Computed values

| Formula | Symmetry | Case | experiment | Method | Remark | Result |
|---|---|---|---|---|---|---|
| orthorhombic SSeTeZn3 | Imm2 | -1.5% uniaxial strain along [010] | - | PBEsol | - | reciprocal of the direction-averaged inverse hole effective mass 0.228 m_e; total energy per atom referenced to zero strain 1.412 meV/atom; σ (uniaxial, tension positive) -1.221 GPa |
| MgPbSnTe$_3$ | #156 | - | - | LDA | - | calculated band-gap energy 0.0 eV |
| VAu$_4$ | #87 | moments aligned in the same direction | VAu4 (I4/m): saturation moment per atom = 0.2 μB (approximate, one of several experimental values) | PBEsol | - | magnetic moment 0.3 μB per atom |
| ordered Hf$_{0.5}$Zr$_{0.5}$Fe$_2$ | #216 | uniaxial strain ∥ [001]: -1% | - | PBEsol | - | mean atomic volume 14 Å³ per atom |
| Ti$_2$FeAuCo$_2$Al$_2$ | #115 | biaxially strained by -1.5% in the (001) plane | - | PBEsol | - | density of states within about 0.4 eV of the Fermi energy 0.513 states/eV per atom; maximum site-projected spin moment 0.927 μB; total energy per atom referenced to zero strain 4.216 meV/atom; mean in-plane stress (negative in compression) -3.435 GPa |
| GaTaO$_4$ | #113 | - | - | HSE06 | - | mean atomic volume 11 Å³ per atom |
| orthorhombic sodium gallium telluride NaGaTe2 | Cccm | - | - | HSE06 | - | calculated band-gap energy 1.1 eV |
| HfOs4Zn2Ge | P4/mmm | - | - | r2SCAN | - | mean atomic volume 15 Å³ per atom |
| Cd$_2$SiTe$_4$ | #121 | using the Hg$_2$SiTe$_4$ cell parameters | - | MACE-MPA-0 (machine-learned potential) | - | bulk elastic modulus 20 GPa |
| CdMg$_3$Se$_2$Te$_2$ | #160 | - | - | DD-r²SCANH | - | calculated band-gap energy 2.7 eV |
| C$_6$H$_2$Cl$_2$O$_4$ | #14 | under 6 GPa pressure | - | rVV10 | - | reciprocal of the direction-averaged inverse hole effective mass 2.056 m_e |
| Nb2As2P | Cm | - | - | r2SCAN | - | mean Nb-site bond distance (CN = 6) 2.583 Å |
| CoB | #62 | - | - | r2SCAN | - | spectral reflectance at 589 nm 60.63 %; RI at 589 nm 3.185; RI at 193 nm 2.112 |
| Mg2MoO5 | Cmcm | at 15 GPa | - | PBEsol | - | calculated band-gap energy 1.6 eV |
| UAl$_3$ | #221 | uniaxial strain ∥ [001]: +0.75% | - | PBEsol | not the ground state | density of states within about 0.2 eV of the Fermi energy 1.439 states/eV per atom; spin polarization P close to the Fermi level 48.26 %; maximum site-projected spin moment 1.759 μB; total energy per atom referenced to zero strain 0.494 meV/atom; σ (uniaxial, tension positive) 1.081 GPa |
| TaVNi$_4$ | #59 | - | - | r2SCAN | - | density of states within about 0.4 eV of the Fermi energy 0.561 states/eV per atom |
| AgNbN$_2$ | #166 | - | - | HSE06 | - | calculated band-gap energy 1.7 eV |
| Fe$_3$Rh$_5$ | #123 | - | - | r²SCAN+rVV10 | - | density of states within about 0.2 eV of the Fermi energy 1.286 states/eV per atom; spin polarization P close to the Fermi level -4.30 %; maximum site-projected spin moment 3.073 μB |
| ordered Si$_{0.5}$Sn$_{0.5}$ | #186 | biaxially strained by +1% in the (0001) plane | - | r2SCAN | - | strain component in the direction normal to (0001) -0.328 % |
| Ba$_2$SiO$_4$ | #11 | - | - | PBEsol | - | calculated direct band gap 4.568 eV |
| BaHfSb$_2$O$_8$ | #12 | - | - | mBEEF | - | electron effective mass 0.51 m_e |
| RaHg$_2$P$_2$ | #164 | - | - | PET-MAD-S 1.6 (machine-learned potential) | - | lowest q = 0 optical phonon frequency ν$_{opt}$ (minus sign if imaginary) -36.12 cm⁻¹ |
| CrRh$_2$Sn | #139 | - | - | LDA | - | magnetic moment 0.0 μB per atom |
| Mg3P2 | C2/m | -1.6% biaxial strain in the (001) plane | unstrained Mg3P2 (Pn-3m): volume = 20.75 Å³/atom (diffraction) | HSE06 | - | mean atomic volume 19 Å³ per atom |